1. orthorhombic Al3GaP4 in Amm2, orthorhombic: MACE-MPA-0 (machine-learned potential) volume 21.7 Å³/atom
2. laitakarite (Bi4Se3) in R-3m, +1% biaxial strain in the (0001) plane: r²SCAN+D3(BJ) volume 30.8 Å³/atom; vs measured: unstrained Bi4Se3 (R-3m): volume 30.08 Å³/atom (diffraction)